Calculated properties

r2SCAN predicts that hcp Tl has a transverse acoustic velocity of 0.713 km/s and a Debye temp. of 75.4 K. Experiment gives it a transverse speed of sound of 480 m/s and a Debye temperature of 96 K (hexagonal).
r2SCAN predicts that perovskite GaNdO3 has a transverse acoustic velocity of 3.45 km/s and a Debye temp. of 504 K. Experiment gives it a Debye temperature of 514.2 K (77 K, from elastic constants, ultrasonic elastic constants).